Simulation summary

According to DFT-r2SCAN, Fe2CoPt9 in P4/mmm (remark: not the ground state) has a lattice parameter a of 3.884 angstrom and a c-axis length of 11.65 angstrom.

At the DFT-HSE06 level, S replacing Cl (S<sub>Cl</sub>) (12-fold site) in Ba<sub>2</sub>SrCl<sub>6</sub> in #189 (8.33% S doping) shows a lattice parameter a of 8.087 angstrom, a c-axis length of 4.511 angstrom, an average of the 12 shortest interatomic distances from the doping site of 3.413 angstrom and an atomic volume change ΔΩ/Ω<sub>0</sub> of 0.700 %.

At the DFT-r2SCAN level, stannite-type Cu<sub>2</sub>ZnSiTe<sub>4</sub> shows a lattice parameter a of 5.982 angstrom and a c-axis length of 11.88 angstrom. Experimentally, it has a = 5.98, c = 11.78 Å (tetragonal).

According to rev-vdW-DF2, La<sub>2</sub>GeI<sub>2</sub> in #166 has a lattice parameter a of 4.455 angstrom and a c-axis length of 32.37 angstrom. In experiments on La2GeI2 (R-3m), a = 4.465, c = 32.591 Å (3-layer polytype, diffraction).

According to DFT-r2SCAN, Cd substituting for Zn in BaZn3P3 in Pm-3n (1 in 12) has a lattice parameter a of 6.736 angstrom, an average of the 4 shortest interatomic distances from the doping site of 2.540 angstrom and an atomic volume change ΔΩ/Ω<sub>0</sub> of 2.024 %.

According to DFT-HSE06, ordered GaP<sub>0.5</sub>Sb<sub>0.5</sub> in #8 has a lattice parameter a of 13.55 angstrom, a length of lattice vector b of 4.100 angstrom, a c-axis length of 7.112 angstrom, a ρ of 4.989 g/cc, an average nearest-neighbor distance ⟨d<sub>NN</sub>⟩ of 2.441 angstrom and a conventional-cell β of 100.0 degrees.

At the DFT-r2SCAN level, Ta replacing Pt (Ta<sub>Pt</sub>) in Pt<sub>2</sub>Al<sub>3</sub> in #164 (1 out of 18) shows a lattice parameter a of 4.229 angstrom, a c-axis length of 5.217 angstrom, an average of the 11 shortest interatomic distances from the doping site of 2.737 angstrom and an atomic volume change ΔΩ/Ω<sub>0</sub> of 1.379 %.

At the DFT-r2SCAN level, BaVO<sub>3</sub> in #166 shows a lattice parameter a of 5.565 angstrom, a c-axis length of 6.817 angstrom, a ρ of 6.437 g/cc, an average nearest-neighbor distance ⟨d<sub>NN</sub>⟩ of 2.131 angstrom and a mean nearest-neighbour (NN) distance of barium for a coordination number of 12 of 2.783 angstrom.

According to DFT-HSE06, C replacing O (C<sub>O</sub>) (4-fold site) in Zr<sub>3</sub>GeO<sub>8</sub> in #121 (1 out of 16) has a lattice parameter a of 5.038 angstrom, a c-axis length of 10.48 angstrom, a mean dopant–nearest-neighbour distance of 1.865 angstrom and an atomic volume change ΔΩ/Ω<sub>0</sub> of 1.733 %.

According to DFT-PBEsol, Mg replacing Bi (Mg<sub>Bi</sub>) (5-fold site) in SrPd<sub>2</sub>Bi<sub>2</sub> in #2 (1 out of 12) has a lattice parameter a of 4.744 angstrom, a length of lattice vector b of 4.943 angstrom, a c-axis length of 10.54 angstrom, an average of the 5 shortest interatomic distances from the doping site of 2.682 angstrom and an atomic volume change ΔΩ/Ω<sub>0</sub> of -0.773 %.

At the DFT-r2SCAN level, As substituting for P in W3P in C2 (1 in 8) shows a lattice parameter a of 10.94 angstrom, a length of lattice vector b of 9.870 angstrom, a c-axis length of 4.836 angstrom, an average of the 8 shortest interatomic distances from the doping site of 2.544 angstrom and an atomic volume change ΔΩ/Ω<sub>0</sub> of 0.816 %.

At the DFT-r2SCAN level, N replacing O (N<sub>O</sub>) (3-fold site) in InCu<sub>7</sub>O<sub>4</sub> in #12 (25% N doping) shows a lattice parameter a of 6.696 angstrom, a length of lattice vector b of 5.727 angstrom, a c-axis length of 8.688 angstrom, an average of the 3 shortest interatomic distances from the doping site of 1.819 angstrom and an atomic volume change ΔΩ/Ω<sub>0</sub> of -3.934 %.

At the DFT-r2SCAN level, Cd replacing In (Cd<sub>In</sub>) (site 3 of 3) in ordered In<sub>0.75</sub>Al<sub>0.25</sub>Sb in #160 (16.7% Cd doping) shows a lattice parameter a of 4.531 angstrom, a c-axis length of 45.26 angstrom, an average of the 4 shortest interatomic distances from the doping site of 2.825 angstrom and an atomic volume change ΔΩ/Ω<sub>0</sub> of -0.535 %.

At the DFT-r2SCAN level, Ir substituting for Mg in MgCu2O3 in Pmmn (1 in 8) shows a lattice parameter a of 4.042 angstrom, a length of lattice vector b of 9.426 angstrom, a c-axis length of 3.172 angstrom, an average of the 6 shortest interatomic distances from the doping site of 2.066 angstrom and an atomic volume change ΔΩ/Ω<sub>0</sub> of 1.134 %.

At the DFT-r2SCAN level, CaMgF<sub>4</sub> in #15 shows a lattice parameter a of 6.908 angstrom, a length of lattice vector b of 10.84 angstrom and a c-axis length of 5.081 angstrom.

At the DFT-r2SCAN level, F replacing O (F<sub>O</sub>) in barium ruthenium trioxide in #186 (8.33% F doping) (remark: doubtful: the cells may differ in a second way, such as a distortion that only some of them made, so their differences needn't come from the stated change) shows a lattice parameter a of 5.753 angstrom, a c-axis length of 5.111 angstrom and an atomic volume change ΔΩ/Ω<sub>0</sub> of -0.003 %.